* TaCoAl$_2$ (I$\bar{4}$m2): PBE computed band gap 0.00 eV
* copper zinc tin sulfide (I$\bar{4}$2m), uniaxial strain ε = -1% along [001]: PBE computed band gap 0.00 eV
* ordered PbSi$_2$As$_{1.5}$P$_{1.5}$, nanosheet, at the lattice parameters of Si$_4$Ge$_2$As$_3$P$_3$: HSE06@PBE computed band gap 1.47 eV
* PbZrTe$_3$ (P4mm): HSE06@PBE computed band gap 0.70 eV
* Ti$_3$Pt (Pm$\bar{3}$n): LAK computed band gap 0.00 eV [measured: band gap 0 eV (A15, a metal, no gap)]
* LiTaO3 (P4/mbm): HSE06@PBE computed band gap 4.17 eV [measured: LiTaO3 (near-stoichiometric ferroelectric LiTaO3, R3c): optical gap 4.7 eV (UV-visible-NIR absorption)]
* Cd4SSeTe2 (Pm), -0.5% uniaxial strain along [010]: HSE06 computed band gap 0.68 eV
* CoAg$_3$Cu$_2$ (P4mm), under an applied pressure of 3 GPa: LDA computed band gap 0.00 eV
* MoO3 (Cmcm): r2SCAN+rVV10 computed band gap 0.33 eV [measured: MoO3 (orthorhombic alpha-MoO3, Pnma): band gap 3.2 eV]
* Ga$_2$AlSbAs$_2$ (Cm): HSE06@PBE computed band gap 1.25 eV
* GaAlN2 (P3m1): PBEsol computed band gap 2.43 eV
* Cs3CeBr6 (Fm-3m), at 1.5 GPa: r2SCAN computed band gap 1.21 eV
* Ba$_2$InPO$_6$ (P4/mmm), at the lattice parameters of Ba$_2$InVO$_6$: HSEsol computed band gap 1.39 eV
* alpha-diselenium dibromide, (010)-plane biaxial strain: +0.8%: HSE06@PBE computed band gap 1.61 eV
* BaGeO$_2$S (P4/mmm): PBEsol computed band gap 0.00 eV
* Al4PAs3 (Amm2), -2.4% biaxial strain in the (001) plane: HSE06 computed band gap 1.83 eV
* ordered Ta$_{0.5}$Nb$_{0.5}$P (Imm2), (001)-plane biaxial strain: +1.6%: PBEsol computed band gap 0.00 eV
* Ta$_2$VC$_3$ (C2/c), sheared by +1.12% between the [100] and [010] axes: r2SCAN computed band gap 0.00 eV
* SnZnS2 (R3m), on the lattice of SnZnSe2: HSE06@PBE computed band gap 1.60 eV
* layered rock-salt sodium indate, at the lattice parameters of CuInO$_2$: GW (G0W0@PBE) computed band gap 2.09 eV [measured: unstrained NaInO2 (rhombohedral delafossite, R-3m): band gap 3.9 eV (powder, diffuse reflectance spectroscopy)]
* Sc$_2$GeSiO$_7$ (Cm): GW (G0W0@PBE) computed band gap 7.10 eV
* ScBi$_2$FeO$_6$ (R3): SCAN computed band gap 1.83 eV
* Mg$_3$SnGe$_2$Si$_2$N$_8$ (P1): HSE06@PBE computed band gap 2.69 eV
* Cs$_2$PdF$_6$ (Fm$\bar{3}$m), ε = +2% along [111], all other strain components zero: HSE06@PBE computed band gap 4.51 eV
* Fe$_3$NiP$_4$ (Pm), uniaxial strain ε = +3% along [100]: revTPSS computed band gap 0.00 eV
* ordered In$_{0.25}$Ga$_{0.75}$Se (P3m1): LDA computed band gap 0.38 eV
* ordered AlSe$_{0.5}$S$_{0.5}$, nanosheet, +2% in-plane biaxial strain: WC computed band gap 1.89 eV
* ordered Zn$_{0.25}$Cd$_{0.75}$Se (P$\bar{4}$3m): HSE06+D3(BJ) computed band gap 1.60 eV
* trigonal Te (P3121), +0.75% biaxial strain in the (10-10) plane: GW (G0W0@PBE) computed band gap 0.42 eV [measured: unstrained Te (hexagonal, P3121): band gap 0.34 eV]
* ordered Pd$_2$Ge$_{0.5}$Sn$_{0.5}$ (P$\bar{6}$m2): PBEsol computed band gap 0.00 eV
* In$_6$AlN$_3$Sb$_4$ (Cm), under an applied pressure of 0.5 GPa: PBE+D3(BJ) computed band gap 0.00 eV
* Li2GeTeO6 (R3): PBE computed band gap 1.77 eV [measured: band gap 4.65 eV (powder, diffuse reflectance)]